Calculated properties

Ruddlesden–Popper Sr3Ti2O7 (I4/mmm) by HSE → high-frequency dielectric constant 4.50, frequency of the lowest Γ-point optical mode 83 cm^-1, highest phonon frequency at Γ with the non-analytical term correction 747 cm^-1 [lab value: electronic permittivity = 4.7 (powder, infrared reflectivity fit)]
CaZrMn4Si4 (P4/mmm) by r²SCAN → absorption length at 30.4 nm (TDDFT) 18.2 nm, absorption length at 58.4 nm (TDDFT) 24.3 nm, R(30.4 nm) from TDDFT 1.13 %, R(58.4 nm) from TDDFT 7.3 %
GaTi₃C (Pm-3m, no. 221) by r2SCAN, with independent particles → imaginary refractive index k of the film at 193 nm 2.61, thin-film refractive index (n) at λ = 193 nm 1.19
AlGaN₂ (Pna2₁, no. 33) by HSE → theoretical band-gap energy 4.44 eV
FeV (Pm-3m, no. 221) by r²SCAN → absorption length at 30.4 nm (TDDFT) 20.4 nm, absorption length at 58.4 nm (TDDFT) 8.3 nm, R(30.4 nm) from TDDFT 0.35 %, R(58.4 nm) from TDDFT 12.0 %
WGd₆O₁₂ (R-3, no. 148) by r2SCAN with the gap of HSE06, with independent particles → imaginary refractive index k of the film at 193 nm 0.65, thin-film refractive index (n) at λ = 193 nm 2.31
AlCl3 (C2/m), (11-1) surface by r2SCAN+rVV10 → specific surface energy 0.09 J m-2
In₅Pd₂Sc₄ (P2/m, no. 10), (100) slab by r²SCAN → work function 4.37 eV
LiGe₃SbTe₅ (Cm, no. 8) by r²SCAN → modulus of elasticity in shear 16 GPa, Young's modulus of elasticity 40 GPa
W₂ScKO₈ (P-3m1, no. 164) by HSE06, with r2SCAN's spin-orbit correction → theoretical band gap energy Eg of the photodiode material 5.68 eV
Sn₃Os₂ (Pbcn, no. 60) by r²SCAN → incompressibility 162 GPa
LiCaMgSiN3 (C2/m) by r2SCAN, harmonic → lowest zone-center optical phonon frequency from r2SCAN (imaginary modes shown as negative) 96 cm^-1, r2SCAN wavenumber of the highest optical mode at Γ excluding the non-analytical term 937 cm^-1, lowest cell-doubling phonon frequency (r2SCAN, negative if imaginary) -5 cm^-1, maximum phonon frequency (r2SCAN) 990 cm^-1
ScTbGe (I4/mmm, no. 139) by GGA-PBEsol → modulus of elasticity in shear 47 GPa, Young's modulus of elasticity 116 GPa
stannite-type ZnCu₂GeS₄ by r²SCAN → r2SCAN-BTE phonon thermal conductivity at 300 K, maximised over all directions 9.76 W m-1 K-1, r2SCAN isotope effect P = (κ_pure − κ_nat)/κ_nat on the lattice thermal conductivity at 300 K 1.15 %
LaMn2Si2 (I4/mmm) by r²SCAN → heat of formation -0.63 eV per atom
Sn₃Y₅ (P6₃/mcm, no. 193), gap: HSE06 by r2SCAN, with independent particles → layer thickness d (OD = 3, λ = 193 nm) 48 nm, thin-film refractive index (n) at λ = 193 nm 1.29, imaginary refractive index k of the film at 193 nm 2.31
SnInTe₂ (R-3m, no. 166) by the Boltzmann equation for a metal (on r2SCAN's electron-phonon coupling, with PBEsol's spin-orbit correction) → conduction-electron mean free path at 300 K calculated with r2SCAN plus any correction for spin-orbit interaction 3.4 nm, resistivity due to electron-phonon scattering at 300 K 62.17 uOhm cm, r2SCAN resistivity of a square wire of width 8 nm at 300 K, including any spin-orbit correction 77.3 uOhm cm, Drude momentum relaxation time of electrons at 300 K in r2SCAN, with any spin-orbit coupling correction included 3.7 fs, maximum-to-minimum directional resistivity ratio from r2SCAN with any spin-orbit coupling correction 1.12, r2SCAN electron-phonon resistivity at 300 K in the lowest-resistivity direction, including any SOC correction 57.84 uOhm cm
Mn3FeRh2As3 (Amm2) by r²SCAN → crystal density 8.11 g/cm3, ΔE vs. competing phases 23 meV atom⁻¹, cohesive energy of the solid 4.18 eV per atom, DOS at the Fermi level 0.45 per eV per atom
IrSr₂ (Fm-3m, no. 225), (211) slab by r²SCAN → specific surface energy 0.47 J m-2
NaSrBP2O8 (Cc) by r²SCAN → crystal density 3.07 g/cm3, ΔE vs. competing phases 22 meV atom⁻¹, cohesive energy of the solid 5.66 eV per atom
Rh₃Nd₃Si (C2/m, no. 12), (100) slab by r²SCAN → specific surface energy 1.05 J m-2
AlIn₂As₃ (I-4m2, no. 119) by r2SCAN+rVV10 → heat of formation -0.43 eV per atom
Mg₅SeS₄ (C2/m, no. 12) by r²SCAN → theoretical smallest direct band-gap energy Eg,dir 3.22 eV
Ti8SnSi7 (P-1) by r²SCAN → heat of formation -0.68 eV per atom
Sc₄N₃ (R-3m, no. 166) by r²SCAN → incompressibility 143 GPa
W4Ni2C (Fd-3m) by r²SCAN → incompressibility 329 GPa
Bi4Te5S (Cm) by r²SCAN → high-frequency dielectric constant 22.05
K₃SbS₄ (Cmc2₁, no. 36) by r2SCAN+rVV10 → crystal density 2.69 g/cm3, ΔE vs. competing phases -42 meV atom⁻¹, cohesive energy of the solid 3.31 eV per atom
Sn₃Pd₅Ba (Cmcm, no. 63) by r²SCAN → ħω_p (r²SCAN) 3.22 eV, ρ(300 K) for 8 nm × 8 nm wire from r2SCAN 48.3 uOhm cm, phonon-limited resistivity at 77 K from the Ziman formula (r2SCAN) 9.96 uOhm cm, electron transport lifetime τtr at 300 K (Drude model, r2SCAN) 10.2 fs, temperature coefficient of the phonon-limited resistivity at 300 K in r2SCAN 0.343 % per K, r2SCAN electrical resistivity anisotropy ratio (max/min) 1.71
LiKSi₂O₅ (P2₁, no. 4) by r²SCAN → highest zone-centre vibrational wavenumber excluding the longitudinal-optical (LO) shift 1099 cm^-1, frequency of the most intense Raman mode in the 700–1400 cm⁻¹ range 1098 cm^-1, scattering efficiency S of the strongest band at Raman shifts from 700 to 1400 cm⁻¹ 6.9 10⁻⁹ per cm and steradian, area of the most intense Raman band in the 700–1400 cm⁻¹ range as a percentage of the full-spectrum area 10 %, combined scattering efficiency of all Raman peaks from 700 to 1400 cm⁻¹ (longitudinal optical phonons omitted) 14.6 10⁻⁹ per cm and steradian
PdSr₂Si₃ (P6/mmm, no. 191) by r²SCAN → heat of formation -0.71 eV per atom
BiY₃O₇ (Cmcm, no. 63), (011) slab by r²SCAN → specific surface energy 0.89 J m-2